Computed values

BiTeI (P3m1, No. 156); DFT-HSE06; volume: 42.8 Å3/atom
rhombohedral B4C (R-3m); PBE+D3; stiffness matrix element C33: 531 GPa; stiffness matrix element C44: 145 GPa; stiffness matrix element C66: 194 GPa
Sr<sub>5</sub>Nb<sub>4</sub>O<sub>15</sub> (P-3c1, No. 165); RPBE; a-axis length: 5.759 Å; cell parameter along the c axis: 23.531 Å [lab value: a = 5.655 Å (powder X-ray diffraction)]
CuMnO<sub>2</sub> (C2/m, No. 12); optB88-vdW; E<sub>form</sub>: -1.43 eV atom⁻¹